First-principles data

hexagonal intermetallic TiTaCo6 [P-6m2, no. 187] was studied in PBEsol, where its elastic constant C33 equals 486.8 GPa, its elastic constant C44 equals 114.4 GPa, its Poisson's ratio (Hill average) equals 0.291, its longitudinal speed of sound in a polycrystal equals 6.284 km/s, its transverse speed of sound in a polycrystal equals 3.410 km/s and its elastic Debye temperature equals 504.8 K.

B3 AlP (under biaxial strain of +1% in the (001) plane) was studied in PBEsol, where its hole mass (harmonic mean over directions) equals 0.341 m_e, its energy relative to the unstrained cell equals 1.523 meV/atom and its mean in-plane stress, positive in tension equals 1.215 GPa.

Within r2SCAN, orthorhombic vanadium tungsten silicide (VWSi4) [Cmmm, no. 65] (cell parameters taken from TaWSi4) is found to have a density of states within about 0.2 eV of the Fermi level of 0.324 states/eV per atom, a Drude plasma energy (mean over directions) of 3.724 eV and a resistivity times mean free path, ρλ (mean over directions) of 17.61 10⁻¹⁶ Ω m².

hexagonal tantalum vanadium nitride (Ta2VN3) [P-6, no. 174] was studied in r2SCAN, where its energy of formation equals -1.24 eV/atom.

Within r2SCAN, L12 Ag3In (under biaxial strain of -1.5% in the (001) plane, other dimensions fixed) is found to have a calculated band gap of 0.00 eV.

TaP [Fdd2] was studied in PET-OMAD-S (machine-learned potential), where its volume equals 15.5 Å³/atom.

Within PBEsol, cubic intermetallic CdIn [Fd-3m, no. 227] is found to have a density of states within about 0.2 eV of the Fermi level of 0.398 states/eV per atom, a mean Fermi velocity of 11.71 10⁵ m/s, an elastic constant C11 of 40.78 GPa, an elastic constant C12 of 51.28 GPa and an elastic constant C44 of 5.36 GPa.

B2AlAs3 [I-4m2] was studied in rSCAN, where its mean electron mass equals 0.34 m_e.

Within PBEsol, δ′-NbN (under biaxial strain of +2.4% in the (0001) plane, other dimensions fixed) is found to have a density of states within about 0.2 eV of the Fermi level of 0.233 states/eV per atom, a mean Fermi velocity of 4.656 10⁵ m/s, a Drude plasma energy (mean over directions) of 3.559 eV, a Drude plasma energy (in the basal plane) of 3.309 eV, a Drude plasma energy (along c) of 4.011 eV and a resistivity times mean free path, ρλ (mean over directions) of 19.44 10⁻¹⁶ Ω m². In experiments on NbN (Fm-3m), the plasma energy is 7.17 eV (film, 295 K, Drude-Lorentz fit to published optical spectra) and the plasma energy is 10.6 eV (film, ellipsometry).

w-BN [P6_3mc, no. 186] was studied in rSCAN, where its hole mass (harmonic mean over directions) equals 0.668 m_e.

tetragonal AlBP2 [P-4m2, no. 115] was studied in PBEsol, where its hole mass (harmonic mean over directions) equals 0.313 m_e, its shear modulus (Hill average) equals 74.60 GPa, its Young's modulus (Hill average) equals 184.2 GPa, its elastic constant C11 equals 223.4 GPa and its elastic constant C12 equals 32.63 GPa.

Within PBEsol, trigonal TaSiC2 [P3m1, no. 156] is found to have an elastic constant C13 of 117.8 GPa, an elastic constant C33 of 392.4 GPa, an elastic constant C44 of 69.39 GPa, a Drude plasma energy (mean over directions) of 3.875 eV, a Drude plasma energy (in the basal plane) of 3.776 eV and a Drude plasma energy (along c) of 4.064 eV.